Simulation summary

SrRe<sub>2</sub>O<sub>8</sub> in P2<sub>1</sub>/c by r2SCAN -> static dielectric constant 4.9
TlSbSe<sub>2</sub> in Fd-3m by r2SCAN -> calculated band gap 0.00 eV; vs experiment: TlSbSe2 (monoclinic, P21): band gap = 0.82 eV (single crystal)
Th3Rh2SnSb2 in P3m1 by r2SCAN -> density 9.57 g/cm³, energy above competing phases 24 meV/atom, cohesive energy 5.69 eV/atom
LuCuB<sub>4</sub> in Cmmm by r2SCAN -> volume 9.6 Å³ per atom
AgInS<sub>2</sub> in R-3m by HSE06 -> formation energy -0.47 eV per atom
CuCrF<sub>6</sub> in R-3, element: Cu by r²SCAN+U (U by linear response) -> band gap by r2SCAN with its own U alone 1.90 eV
BaCdOTe in Cmc2<sub>1</sub>, gap: own, wavelength: 589, thickness: 500 by r2SCAN -> birefringence at 589 nm 0.356
RaPd<sub>2</sub>Hg<sub>2</sub> in I4/mmm by r2SCAN -> magnetic moment 0.00 μB per atom
Tl3OBr in Pmma by HSE06 -> calculated least direct gap 1.04 eV, calculated band gap with spin-orbit coupling 0.94 eV
Au<sub>2</sub>Zn<sub>2</sub>Sn in I4/mmm, wavelength: 633, thickness: 10 by PBEsol, from the optical spectrum -> plasma energy of the free electrons 6.91 eV
β1-Cu<sub>3</sub>Al by r²SCAN+rVV10 -> calculated band gap 0.00 eV
LaBe<sub>2</sub>N<sub>2</sub> in P4/mbm by r2SCAN -> volume 11.8 Å³ per atom
K<sub>3</sub>Au<sub>4</sub>Zn<sub>5</sub> in R3m by r²SCAN+rVV10 -> spin polarisation of the current, negative for the minority spin 0.0 %, root-mean-square Fermi velocity 6.90 10⁵ m/s, lowest plasma frequency of any direction 3.52 eV, resistivity times mean free path 23.1 10⁻¹⁶ Ω m², resistivity times mean free path, along the best axis 21.0 10⁻¹⁶ Ω m², resistivity times mean free path, along the worst axis 28.6 10⁻¹⁶ Ω m²
BaPdPbBi in Cmcm by PBEsol with the coupling to phonons -> Sommerfeld coefficient γ 7.49 mJ/(mol K²)
KBa<sub>3</sub>Ge<sub>4</sub> in Imm2 by r2SCAN -> density 4.69 g/cm³, energy above competing phases 24 meV/atom, cohesive energy 3.40 eV/atom, states at Fermi level 0.33 per eV per atom
LiAlTe<sub>2</sub> in I-42d by r2SCAN -> density 3.98 g/cm³, energy above competing phases -57 meV/atom, cohesive energy 3.28 eV/atom
Na<sub>5</sub>TiNb<sub>3</sub>O<sub>12</sub> in P3 by r2SCAN -> magnetic moment 0.00 μB per atom
KSr<sub>3</sub>SbTe<sub>5</sub> in R3m, ISPIN = 1 by r²SCAN+rVV10 -> formation energy -1.33 eV per atom
AsBrCa₂ in R3̄m by r2SCAN -> volume 28.3 Å³ per atom
RaPd<sub>2</sub>Cd<sub>2</sub> in I4/mmm by PBEsol -> logarithmic mean energy of the phonons that couple 8.4 meV, product of λ and the phonons' mean square energy 23 meV²
BaOs<sub>4</sub>Bi<sub>12</sub> in Im-3 by r2SCAN -> formation energy 0.12 eV per atom
ThAuGe in P3m1 by anisotropic Eliashberg theory in PBEsol -> superconducting temperature by anisotropic Eliashberg theory 3.3 K
MoPTe in R-3m, ISPIN = 1 by r²SCAN+D4 -> volume 20.9 Å³ per atom
HfTiSe2S4 in Pm by r²SCAN+D4 -> electron effective mass 0.27 electron masses
NiAs-type TiSb in P63/mmc by PBEsol -> phonon-limited resistivity at 300 K along the best direction 25.16 μΩ cm, ratio of the highest to the lowest resistivity by direction 3.80, phonon-limited resistivity at 77 K by Ziman's formula 8.33 μΩ cm, rise of the phonon-limited resistivity with temperature at 300 K 0.361 % per K, Drude lifetime of the electrons at 300 K 12.5 fs, plasma energy in PBEsol 2.81 eV
antifluorite Be<sub>2</sub>B by PBEsol -> phonon-limited resistivity at 300 K 4.8 μΩ cm
Ba<sub>2</sub>SiH<sub>6</sub> in P3m1 by r2SCAN -> calculated least direct gap 2.77 eV
ZnTiN<sub>2</sub> in I-42d by r2SCAN -> density 4.91 g/cm³, energy above competing phases 11 meV/atom, cohesive energy 4.99 eV/atom
Li2Pd2Bi in R-3m by r²SCAN, for the best-conducting or the mean polarisation -> energy of the lowest plasmon for the best-conducting or the mean polarisation 13.19 eV
WS<sub>4</sub> in Cm by r²SCAN+D4 -> formation energy -0.51 eV per atom
NiO in Fm-3m by r2SCAN -> volume 9.0 Å³ per atom; vs experiment: volume = 9.12 Å³/atom (diffraction)
NbNS in P2<sub>1</sub>/m by r²SCAN+rVV10 -> lowest optical vibration at Γ 50 cm⁻¹, highest vibration at Γ, with the longitudinal shift 729 cm⁻¹, mean frequency of the polar vibrations 156 cm⁻¹